Simulation summary

According to DFT (PBE), La$_2$Co$_3$MnSi$_4$ (space group P$\bar{4}$m2, #115) has a lattice constant a of 4.020 Å and a c-axis length of 10.08 Å.
At the r²SCAN+D3(BJ) level, Hg$_3$Bi$_2$S$_2$Cl$_8$ (space group C2/m, #12) (-3% biaxial strain in the (001) plane) shows a lattice constant a of 12.64 Å, a unit cell dimension b of 7.204 Å, a c-axis length of 9.416 Å, a mass density of 5.844 g/cm^3, an average nearest-neighbour interatomic distance of 2.578 Å and a smallest first-neighbour distance of bismuth of 2.621 Å. When Hg3Bi2S2Cl8 (C2/m) is measured, a = 12.938, b = 7.383, c = 9.261 Å (on the paper's own axes). When unstrained Hg3Bi2S2Cl8 (monoclinic) is measured, the density is 5.744 g/cm³ (X-ray density).
At the DFT (PBEsol) level, HfTi3 (space group Imm2) (-2.4% uniaxial strain along [100]) shows a lattice constant a of 2.919 Å, a unit cell dimension b of 9.445 Å, a c-axis length of 5.178 Å, a mass density of 7.493 g/cm^3, an average nearest-neighbour interatomic distance of 2.894 Å and a smallest first-neighbour distance of titanium of 2.894 Å.
According to DFT (PBEsol), InGaSe$_2$ (space group Pmn2$_1$, #31) has a lattice constant a of 3.967 Å, a unit cell dimension b of 4.514 Å, a c-axis length of 10.60 Å, a mass density of 5.994 g/cm^3 and an average nearest-neighbour interatomic distance of 2.518 Å.
According to DFT (PBE), CoPd$_3$Sn$_2$Bi$_2$ (space group Cmc2$_1$, #36) has a lattice constant a of 8.320 Å, a unit cell dimension b of 7.281 Å and a c-axis length of 10.61 Å.
According to DFT (PBEsol), BaAg2Pb (space group R-3m) has a lattice constant a of 4.917 Å, a c-axis length of 16.50 Å, a mass density of 8.079 g/cm^3, an average nearest-neighbour interatomic distance of 3.009 Å, a smallest first-neighbour distance of barium of 3.339 Å and a longest Ba bond length in the first coordination shell of 3.952 Å.
At the DFT (PBEsol) level, cadmium aluminum sulfide (space group I$\bar{4}$, #82) (at 4 GPa) shows a lattice constant a of 5.356 Å, a c-axis length of 9.939 Å, a mass density of 3.431 g/cm^3 and an average nearest-neighbour interatomic distance of 2.275 Å. Experimentally, CdAl2S4 (defect chalcopyrite, I-4) at ambient pressure has a = 5.564, c = 10.32 Å (298 K). Experimentally, CdAl2S4 (thiogallate, I-4) at ambient pressure has a density of 3.06 g/cm³.
At the DFT (PBE) level, BaMgSe$_2$ (space group R$\bar{3}$m, #166) shows a lattice constant a of 4.313 Å, a c-axis length of 21.15 Å, a mass density of 4.671 g/cm^3, an average nearest-neighbour interatomic distance of 2.968 Å, a smallest first-neighbour distance of barium of 3.252 Å and a longest Ba bond length in the first coordination shell of 3.252 Å.
According to rVV10, MnNBr (space group P$\bar{6}$m2, #187) (at 4 GPa) (remark: not the ground state) has a lattice constant a of 3.475 Å, a c-axis length of 9.928 Å, a mass density of 4.763 g/cm^3, an average nearest-neighbour interatomic distance of 2.109 Å, a smallest first-neighbour distance of manganese of 2.110 Å and a longest Mn bond length in the first coordination shell of 2.645 Å.
According to PBE+U, Sc$_2$BiCoO$_6$ (space group Cc, #9) has a lattice constant a of 9.749 Å, a unit cell dimension b of 5.927 Å, a c-axis length of 9.769 Å and an angle β between the conventional lattice vectors a and c of 111.9 °.
At the r2SCAN meta-GGA level, WMo (space group Ama2, #40) (+2.4% uniaxial strain along [010]) shows a lattice constant a of 5.019 Å, a unit cell dimension b of 7.318 Å, a c-axis length of 7.055 Å, a mass density of 14.34 g/cm^3, an average nearest-neighbour interatomic distance of 2.594 Å and a smallest first-neighbour distance of tungsten of 2.539 Å.
At the PBE+D3(BJ) level, WSSe (space group Cm, #8) shows a lattice constant a of 25.62 Å, a unit cell dimension b of 3.216 Å, a c-axis length of 5.565 Å, a mass density of 8.748 g/cm^3, an average nearest-neighbour interatomic distance of 2.449 Å and an angle β between the conventional lattice vectors a and c of 102.4 °.
According to DFT (PBEsol), FePd (space group P3m1) has a lattice constant a of 2.668 Å, a c-axis length of 8.602 Å, a mass density of 10.16 g/cm^3, an average nearest-neighbour interatomic distance of 2.586 Å and a shortest Pd nearest-neighbor distance of 2.586 Å.
According to rev-vdW-DF2, SnGeS$_2$ (space group Pmn2$_1$, #31) has a lattice constant a of 3.851 Å, a unit cell dimension b of 10.89 Å, a c-axis length of 4.323 Å, a mass density of 4.678 g/cm^3, an average nearest-neighbour interatomic distance of 2.556 Å and a smallest first-neighbour distance of tin of 2.661 Å.
According to DFT (PBE), tetragonal elemental tantalum (space group P4$_2$/mnm, #136) has a lattice constant a of 10.24 Å, a c-axis length of 5.336 Å, a mass density of 16.10 g/cm^3, an average nearest-neighbour interatomic distance of 2.734 Å and a shortest Ta nearest-neighbor distance of 2.661 Å. Measurements on it find a = 10.194, c = 5.313 Å (tetragonal beta-uranium type, X-ray diffraction) and a density of 16.326 g/cm³ (β).
At the r2SCAN meta-GGA level, MgHg$_2$ZnO$_4$ (space group Pmmm, #47) (at 16 GPa) shows a lattice constant a of 3.203 Å, a unit cell dimension b of 4.491 Å, a c-axis length of 6.390 Å, a mass density of 10.02 g/cm^3, an average nearest-neighbour interatomic distance of 2.244 Å and a smallest first-neighbour distance of magnesium of 2.240 Å.